Simulation summary

(110) brannerite-type copper metavanadate surface (space group C2/m, No. 12) by r2SCAN+U+rVV10 -> γ_surf 0.95 J m⁻²
rhombohedral Ni2SiTe (space group R3m, No. 160) by r2SCAN -> shear modulus G 38 GPa, Young's modulus E 98 GPa
hexagonal tantalum disulfide (space group P-62c, No. 190) by r2SCAN+rVV10 -> ΔH_f -1.20 eV atom⁻¹; vs experimental value: TaS2 (hexagonal): formation enthalpy = -354 kJ/mol (298 K)
trigonal La2SnO (space group P3_121, No. 152) by r2SCAN -> magnetic moment per atom 0.00 μB per atom
cubic Cs2CaCdCl6 (space group Fm-3m, No. 225) by r2SCAN+rVV10 -> magnetic moment per atom 0.00 μB per atom
tetragonal lead(II) oxide (space group P4/nmm, No. 129) by r2SCAN -> donor level depth E_C − E_D (hydrogenic model) 35.8 meV, effective donor Bohr radius a_D 14.8 angstrom, total (electronic + ionic) dielectric constant ε_0 for screening of a point charge 13.6
(0001) MAX-phase chromium aluminum carbide surface, spin-unpolarized by PBEsol -> γ_surf 2.59 J m⁻²
orthorhombic CsZnI3 (space group Cmc2_1, No. 36) by HSE06 -> computed bandgap energy 4.09 eV
monoclinic LaMn2AuTe2O12 (space group C2/c, No. 15) by r2SCAN+U -> shear modulus G 49 GPa, Young's modulus E 128 GPa
triclinic Na4Li3Ag2Mg3Te8 (space group P1, No. 1) by r2SCAN -> computed minimum vertical gap between the valence and conduction bands 0.71 eV
orthorhombic Li13Zn11N12 (space group Pmm2, No. 25) by r2SCAN -> cell volume per atom 9.5 Å3/atom
cubic boron arsenide (space group F-43m, No. 216) by r2SCAN+rVV10 -> cell volume per atom 13.6 Å3/atom; vs experimental value: volume = 13.63 Å³/atom (diffraction)
(10-12) trigonal Ca4Zn2As2Te3 surface (space group P-3m1, No. 164) by r2SCAN -> γ_surf 0.49 J m⁻²
TlYO2 (space group R-3m) by r2SCAN -> computed bandgap energy 1.78 eV
orthorhombic BaLuHO2 (space group P2_12_12_1, No. 19) by r2SCAN -> ion-clamped dielectric constant (r²SCAN) 4.09
triclinic Gd8AuGa7O24 (space group P-1, No. 2) by r2SCAN (remark: the magnetic order is undecided) -> magnetic moment per atom 0.00 μB per atom